{"compound": "GaNiPtCu", "space_group": "P4/nmm", "system": "in the unit cell of PtAuNiGa", "method": "DFT (r2SCAN)", "DOS near E_F (about ±0.2 eV) [states/eV per atom]": 0.440}
{"compound": "Pt2Co4Fe2Mn", "space_group": "P3m1", "system": "biaxial ε_∥ = +1%, (0001) plane", "method": "HISS", "remark": "doubtful: the cells may be in different spin or electronic states, so their differences needn't come from the stated change", "DOS near E_F (about ±0.2 eV) [states/eV per atom]": 0.263, "spin polarisation near the Fermi level [%]": -16.14, "maximum atom-resolved spin moment [μB]": 3.883}
{"compound": "Ru2BaSiP", "space_group": "I4mm", "method": "r²SCAN+SOC", "mean atomic volume [A^3/atom]": 20.2}
{"compound": "AlIn3ScN5", "space_group": "Imm2", "method": "SevenNet-l3i5 (machine-learned potential)", "G_Hill [GPa]": 52.19, "VRH-averaged elastic modulus E [GPa]": 138.7, "ν_VRH": 0.329, "isotropic aggregate V_P [km/s]": 6.080, "speed of sound (shear waves, polycrystal) [km/s]": 3.069, "Debye temperature Θ_D from the average sound velocity [K]": 419.4}
{"compound": "Ag3SeH", "space_group": "Pm-3m", "method": "RPA@r²SCAN", "formation enthalpy [eV atom⁻¹]": 0.13}
{"compound": "TiTa2NbO8", "space_group": "C222", "method": "SevenNet-l3i5 (machine-learned potential)", "softest optical mode frequency at q = 0 (negative if unstable) [cm⁻¹]": -167.4}
{"compound": "NbGaBa2O6", "space_group": "P4/mmm", "system": "ε = -2.4% along [100], all other strain components zero", "method": "GW (G₀W₀@PBEsol)", "calculated E_gap [eV]": 2.30}
{"compound": "TlTe", "space_group": "I4/mcm", "method": "BLYP", "mean atomic volume [A^3/atom]": 40.2, "expt.": "TlTe (P42/nmc): volume 31.97 Å³/atom (diffraction)"}
{"compound": "PtGeS", "space_group": "Pca21", "method": "DFT (r2SCAN)", "bulk modulus B [GPa]": 148}
{"compound": "Zr4SSe6Te", "space_group": "P3m1", "method": "r²SCAN+SOC", "remark": "doubtful: it includes the strain energy of another functional's geometry", "formation enthalpy [eV atom⁻¹]": -1.54}
{"compound": "AlAuS2", "space_group": "R3m", "method": "DFT (LDA)", "mean atomic volume [A^3/atom]": 17.5}
{"compound": "In2CoSiO6", "space_group": "R3", "method": "CHGNet 0.3.0 (machine-learned potential)", "softest optical mode frequency at q = 0 (negative if unstable) [cm⁻¹]": 100.7}